First-principles data

Crystal, Symmetry, System, Theory, Result, measured
Bi5O2S5, "C2/m, #12", -, r2SCAN, E_f -0.54 eV atom⁻¹, -
ScPtZn, "Cmcm, #63", -, r2SCAN, modulus of elasticity in shear 54 GPa; Young's modulus E 142 GPa, -
scheelite-type sodium rhenate(VII), -, -, "HSE06, with r²SCAN's spin-orbit correction", calculated photodiode Eg 5.08 eV, -
Heusler Ni2MnSb(211) surface, -, -, r2SCAN, γ_surf 1.18 J/m^2, -
AgSc5S8, "F-43m, #216", -, r2SCAN, magnetization M 0.00 μB per atom, -
Nb5Rh, "Cmmm, #65", "wavelength: 633, thickness: 10", PBEsol, CIE 1976 colour parameter b* 7; C* 7; solar absorptivity of a planar surface 29 %; luminous transmittance in daylight (10 nm film) 16 %; spectral bandwidth of optical hyperbolicity 0.00 eV; variation of reflectance R with polarisation at 633 nm 6 points, -
Sr2Sc2(B2O5)(BO3)2, "P-1, #2", -, r²SCAN0, calculated minimum direct energy gap 7.69 eV; mass density 3.69 g cm⁻³; decomposition energy ΔEd (compound minus competing phases) 4 meV atom⁻¹, -
Bi4GaTe7, "P-3m1, #164", -, r²SCAN+rVV10, modulus of elasticity in shear 14 GPa; Young's modulus E 37 GPa, -
Fe7Ni5, "P4/mmm, #123", -, r2SCAN, maximum local magnetic moment 3.02 μB; Js 1.99 T; abs(P(EF)) 61 %; energy advantage of parallel spin alignment over the best alternative arrangement 40 meV per magnetic atom, -
BeCdGe2Sb4, I-4, -, r2SCAN, "phononic thermal conductivity κph parallel to the crystallographic a axis at room temperature from the BTE at the r2SCAN level 12.79 W m-1 K-1; lattice thermal conductivity along the b axis at room temperature (BTE, r2SCAN) 12.79 W m-1 K-1; c-axis lattice thermal conductivity at room temperature from the Boltzmann transport equation with r2SCAN 10.27 W m-1 K-1; phonon MFP at 50% of cumulative κL at room temperature from the Boltzmann transport equation with r2SCAN 311.3 nm; mean κ_lat at room temperature with no phonon–isotope scattering (r2SCAN phonon BTE) 12.24 W m-1 K-1; fractional four-phonon contribution to the inverse lifetime of heat-carrying phonons at room temperature from Boltzmann transport theory at the r2SCAN level 14.0 %", -
Nb2CuSi2(301) surface, "P4/mbm, #127", -, r2SCAN, γ_surf 1.88 J/m^2, -
TiTa3C4, "Pm-3m, #221", -, r2SCAN, modulus of elasticity in shear 235 GPa; Young's modulus E 568 GPa, -
BeCdSn2P4, I-4, (110) surface, r2SCAN, γ_surf 0.81 J/m^2, -
RbYP4O12, "C2/c, #15", -, HSE06, calculated energy band gap 7.62 eV, -
vanadium antimonate (VSbO4), "Pbcn, #60", -, the Bethe-Salpeter equation (on r²SCAN's bands), Eb^BSE (lowest singlet exciton) 0.474 eV; oscillator strength of the first bright exciton along its strongest polarization direction 2.06 per nm³; total oscillator strength f_tot of the first bright exciton 0.69 per nm³; energy of the first non-dark singlet exciton relative to the lowest singlet 0.000 meV; energy offset ΔE of the lowest optically bright exciton from the lowest singlet state 0.000 meV, -
Cs(H2SeO3)(HSeO3), "P1, #1", -, r²SCAN+rVV10, calculated energy band gap 4.69 eV, "Cs(H2SeO3)(HSeO3) (P-1): optical gap = 4.77 eV (single crystal, 293 K, optical absorption edge)"
Cr8O21, "P-1, #2", -, HSE06, calculated energy band gap 2.49 eV, -
MgHgO2, "R-3m, #166", -, Boltzmann equation in r²SCAN, ratio of coherence conductivity κc to total lattice thermal conductivity κL at room temperature (BTE with the r2SCAN functional) 0.98 %; lattice thermal conductivity anisotropy κ_max/κ_min at room temperature (r2SCAN) 1.6; smallest principal value of the lattice thermal conductivity tensor at room temperature calculated with the r²SCAN functional 18.07 W m-1 K-1; mean fractional phonon linewidth ⟨Γ/ω⟩ at room temperature from r²SCAN 2.0 %; average lattice thermal conductivity at room temperature from the Boltzmann transport equation with r2SCAN 21.69 W m-1 K-1, -
Sr3CuFe2O8, "Pmm2, #25", -, r²SCAN+U, mass density 5.53 g cm⁻³; decomposition energy ΔEd (compound minus competing phases) 22 meV atom⁻¹; electronic density of states at the Fermi level N(EF) 0.10 per eV per atom, -
Fe2Co3Ga, "P-3m1, #164", -, r2SCAN, mass density 8.67 g cm⁻³; decomposition energy ΔEd (compound minus competing phases) 5 meV atom⁻¹; E_coh 4.64 eV atom⁻¹; electronic density of states at the Fermi level N(EF) 0.19 per eV per atom, -
CuGePSe, "R3m, #160", -, r2SCAN, mass density 5.01 g cm⁻³; decomposition energy ΔEd (compound minus competing phases) 23 meV atom⁻¹; electronic density of states at the Fermi level N(EF) 0.12 per eV per atom, -
Cu2Se3, Fdd2, -, r²SCAN+rVV10, magnetization M 0.00 μB per atom, -
Mn3FeGe2, "Ibam, #72", -, r²SCAN+rVV10, magnetization M 0.00 μB per atom, -
Sr4AuZn3, "P4/mmm, #123", -, "r²SCAN, harmonic", r2SCAN rms vibrational amplitude of Zn per Cartesian direction at 298 K 0.150 Å, -
A15 Nb3Rh, -, -, r2SCAN, mean atomic volume 17.1 A^3/atom, volume = 16.73 Å³/atom (diffraction)
AgCuAl2S4, "I-4, #82", -, HSE06, calculated minimum direct energy gap 3.07 eV, -
strontium diazide (Sr(N3)2), "Fddd, #70", -, "r²SCAN with independent particles and HSE06's gap, at 589 nm", optical birefringence at λ = 589 nm (provided ħω is below the direct bandgap) 0.670; n at 589 nm (for ħω < direct Eg) 1.91, -
Ti2VO4, "Fdd2, #43", -, r²SCAN+U, "Λ50 (r2SCAN+U phonon BTE, 300 K) 40.3 nm; Γ_4ph/Γ_total of heat-carrying phonons at room temperature (r2SCAN+U, BTE) 3.0 %; normalised phonon thermal conductivity κph/κph,bulk at grain size d = 50 nm and T = 300 K (r2SCAN+U) 53.7 %", -
NbSb3O7, "P-1, #2", -, DD-RSH-CAM with spin-orbit coupling, calculated energy band gap 4.77 eV, -
beta-mercury(II) chromate(112) surface, -, nonmagnetic calculation, r2SCAN, IP 7.54 eV, -
Sc5SbSe4, "Immm, #71", -, r²SCAN+rVV10, E_f -1.68 eV atom⁻¹, -
Be2Sn2As3P, C2, -, "AMSET without the carriers' screening of phonons (r²SCAN's bands fitted to HSE06's, with spin-orbit coupling)", "relative contribution of polar optical phonons to electron scattering in the pure crystal at 600 K 91 %; ratio of the maximum n-type power factor along the best axis to the worst-axis power factor at the same carrier concentration (AMSET, 600 K) 1.0; n-type PF_max at 600 K (AMSET, best axis) 42.6 μW/(cm K²); σ (AMSET, ne = 10¹⁹ cm⁻³, T = 600 K) 143 S/cm; electron drift mobility μ computed using AMSET at a carrier density of 10¹⁹ cm⁻³ and 600 K 89 cm2/V·s", -